Formation energy: calculated and measured

K2PtCl4 (P4/mmm)
- calculated, LDA: -1.527 eV/atom
- calculated, PBEsol: -1.389 eV/atom
- calculated, PBE: -1.388 eV/atom
- experiment: -1054.4 kJ/mol, or -1.5612 eV/atom (formation enthalpy, 298 K)
- experiment: -254.7 kcal/mol, or -1.578 eV/atom (formation enthalpy, 298 K)

hexagonal K3Bi (P63/mmc)
- calculated, r2SCAN: -0.511 eV/atom
- calculated, HSE06: -0.436 eV/atom
- calculated, PBEsol: -0.381 eV/atom
- experiment: -226.4 kJ/mol, or -0.5866 eV/atom (formation enthalpy)
- experiment: -226.5 kJ/mol, or -0.5869 eV/atom (formation enthalpy)
- experiment: -54.1 kcal/mol, or -0.587 eV/atom (formation enthalpy, Na3Bi type, 298 K)

β-BiI
- calculated, r²SCAN+D3: -0.333 eV/atom
- calculated, LDA: -0.701 eV/atom
- calculated, r²SCAN+D4: -0.339 eV/atom
- experiment: -13.33 kcal/mol, or -0.289 eV/atom (formation enthalpy, 298 K)

antiperovskite Mn4N (Pm-3m)
- calculated, r2SCAN: -0.31 eV/atom
- calculated, PBE: -0.155 eV/atom
- calculated, PBEsol: -0.271 eV/atom
- experiment: -126.8 kJ/mol, or -0.26279 eV/atom (formation enthalpy, 298 K)
- experiment: -30.3 kcal/mol, or -0.263 eV/atom (formation enthalpy, 298 K)

ScCl3 (R-3)
- calculated, PBE0: -2.34 eV/atom
- calculated, PBEsol: -2.207 eV/atom
- calculated, HSE06: -2.335 eV/atom
- experiment: -925.1 kJ/mol, or -2.397 eV/atom (formation enthalpy, 298 K)
- experiment: -922 kJ/mol, or -2.39 eV/atom (formation enthalpy, 298 K)
- experiment: -215 kcal/mol, or -2.331 eV/atom (formation enthalpy, BiI3 type, 298 K)
- experiment: -941 kJ/mol, or -2.44 eV/atom (formation enthalpy, trigonal)

SrCO3 (Pnma)
- calculated, PBE: -2.289 eV/atom
- calculated, SevenNet-l3i5 (machine-learned potential): -2.278 eV/atom
- experiment: -1218.4 kJ/mol, or -2.5255 eV/atom (formation enthalpy, 298 K)
- experiment: -1218 kJ/mol, or -2.525 eV/atom (formation enthalpy, strontianite, 298 K)

MgCd3 (P63/mmc)
- calculated, LDA: -0.089 eV/atom
- experiment: -20.8 kJ/mol for Cd3Mg, or -0.0538 eV/atom (formation enthalpy, 298 K)

MgSiO3 (Pnma)
- calculated, r2SCAN: -2.803 eV/atom
- calculated, PBE: -2.582 eV/atom
- experiment: -1445.1 kJ/mol, or -2.9955 eV/atom (formation enthalpy, perovskite, 298.15 K)

PdBr2 (P21/c)
- calculated, r2SCAN: -0.43 eV/atom
- calculated, rev-vdW-DF2: -0.315 eV/atom
- experiment: -104.2 kJ/mol, or -0.36 eV/atom (formation enthalpy, 298 K)
- experiment: -25 kcal/mol, or -0.361 eV/atom (formation enthalpy)
- experiment: -103.4 kJ/mol, or -0.3572 eV/atom (formation enthalpy, 298 K)
- experiment: -104.2 kJ/mol, or -0.35992 eV/atom (formation enthalpy, 298 K)

alpha-GeS (Pnma)
- calculated, PBEsol: -0.308 eV/atom
- experiment: -69 kJ/mol, or -0.358 eV/atom (formation enthalpy, 298 K)
- experiment: -17 kcal/mol, or -0.369 eV/atom (formation enthalpy, 298 K)

cubic Mg3N2
- calculated, HSE06: -0.781 eV/atom
- calculated, r2SCAN: -0.922 eV/atom
- calculated, PBEsol: -0.812 eV/atom
- experiment: -461.2 kJ/mol, or -0.956 eV/atom (formation enthalpy, 298 K)
- experiment: -462 kJ/mol, or -0.957 eV/atom (formation enthalpy, 298 K, Kubaschewski thermochemical tables)
- experiment: -460.66 kJ/mol, or -0.95488 eV/atom (formation enthalpy, 298 K)

Zn2Te3O8 (C2/c)
- calculated, PBEsol: -1.258 eV/atom
- calculated, LDA: -1.424 eV/atom
- calculated, HSE06: -1.169 eV/atom
- experiment: -1722 kJ/mol, or -1.373 eV/atom (formation enthalpy, powder, 298.15 K, acid-solution calorimetry in 5 N HCl)